Computed values

In the lab, AmOCl (P4/nmm) shows a volume of 18.08 Å³/atom (diffraction). HSE06 predicts that AmOCl (space group P4/nmm) has a volume per atom of 18.4 Å3/atom.
PBEsol gives CrNb₅ (space group P4/mmm) a volume per atom of 16.4 Å3/atom.
SG4 predicts that Nb3Pt4 (space group I4/mmm) has a density of states N(E) averaged over approximately E_F ± 0.2 eV of 0.634 states/eV per atom.
PBEsol gives Sc2MnNi3 (space group Cmmm) (-0.8% uniaxial strain along [001]) an a of 4.159 Å, a lattice parameter b of 12.71 Å, a unit-cell parameter c of 3.162 Å, a D_calc of 6.377 g/cm^3, an average distance from each atom to its closest neighbor of 2.556 Å and a distance from nickel to the closest atom in its first coordination shell of 2.509 Å.
r2SCAN predicts that AlCuRbF₆ (space group P312) has a reflectivity at 589 nm of 2.900 %, a refractive index n (λ = 589 nm) of 1.410, a 589 nm extinction coefficient of 0.018, a refractive index n (λ = 193 nm) of 1.356 and a 193 nm extinction coefficient of 0.013.
As measured, CuO2 (Fmmm) has a volume of 18.93 Å³/atom (diffraction). rev-vdW-DF2 predicts that CuO₂ (space group I4₁/amd) has a volume per atom of 10.9 Å3/atom.
r2SCAN predicts that Ti₄PbZnN₂ (space group P6̄m2) has a density of states N(E) averaged over approximately E_F ± 0.2 eV of 0.571 states/eV per atom.
SevenNet-0+D3(BJ) (machine-learned potential) predicts that TiHf₄S₅Se₅ (space group P3m1) has a wavenumber of the lowest-lying optical phonon at the Brillouin zone centre (negative if imaginary) of 14.56 1/cm.
GLLB-SC predicts that ZnMg₃Cd₄S₂Te₆ (space group Cm) (+4.5% shear strain between [010] and [100]) has an electron effective mass m* of 0.16 m_e.
PET-OMat-S (machine-learned potential) gives ZnCd₂SSe₂ (space group Cmc2₁) (+2.4% uniaxial strain along [100], other dimensions held) a ΔE vs. the undeformed cell of 3.543 meV per atom and a uniaxial normal stress (compression negative) of 1.777 GPa.
HISS predicts that 2H-MoTe₂ (space group P6₃/mmc) (+1.5% biaxial strain in the (11-20) plane) (remark: doubtful) has an electron effective mass m* of 0.50 m_e.
Measurements on unstrained As (A7, R-3m) find a highest zone-centre phonon of 257 cm⁻¹ (A1g mode, approximate, Raman spectroscopy). LDA predicts that gray As (space group R-3m) (+2.4% biaxial strain in the (0001) plane, other dimensions held) (remark: without LO-TO splitting) has a top zone-centre optical mode of 226 1/cm.